Calculated properties

compound	space group	case	method	remark	average volume per atom [Å3/atom]	lab value
Ga2TeSe	P-3m1	-3.6% uniaxial strain along [0001]	PBE+D3(BJ)	-	26.5	-
CdZnSe2	P-4m2	-	SevenNet-l3i5+D3(BJ) (machine-learned potential)	-	25.6	-
orthorhombic Ni3AgCu2Bi2	Pmm2, no. 25	-0.8% strain applied along the [010] axis	PBE	-	16.3	-
hexagonal germania	-	biaxial ε∥ = +0.75%, (11-20) plane	PBE	-	14.5	unstrained GeO2 (P3121): volume 13.54 Å³/atom (298 K, diffraction)
monoclinic TaNbN2	C2/m, no. 12	-	MACE-MPA-0 (machine-learned potential)	-	10.8	-
Pb3HgSnS5	I4mm	at 4 GPa	vdW-DF-cx	-	23.6	-
monoclinic HfNbIr2O8	C2/m, no. 12	+2% strain applied along the [001] axis	PBEsol	-	11.3	-
orthorhombic SiGe	Imm2, no. 44	-	SevenNet-l3i5 (machine-learned potential)	-	21.9	-
triclinic Mg2Zn2S2SeTe	P1, no. 1	biaxial ε∥ = -3%, (001) plane	PET-OMat-S (machine-learned potential)	-	24.1	-
hexagonal TaHf5	P-62m, no. 189	-	SevenNet-0 (machine-learned potential)	doubtful: it relaxed to a cell whose proportions differ from the given one's by over 8%	21.7	-
tetragonal Pb2CuTlO5	P4/mmm, no. 123	-	MACE-MPA-0 (machine-learned potential)	-	14.5	-
trigonal CoIr2	P-3m1, no. 164	biaxial ε∥ = +3%, (0001) plane	PBEsol	-	13.6	-
tetragonal NbCrN2	P4/mmm, no. 123	-	MACE-MPA-0 (machine-learned potential)	-	10.0	-
rhombohedral PbHfCSn	R3m, no. 160	-	r2SCAN+rVV10	-	23.1	-
C15 Au2Pb	-	-	r2SCAN	-	21.7	volume 20.75 Å³/atom (diffraction)
trigonal K3Sb2Cl9	P321, no. 150	biaxial ε∥ = -3%, (0001) plane	PBEsol	-	30.8	-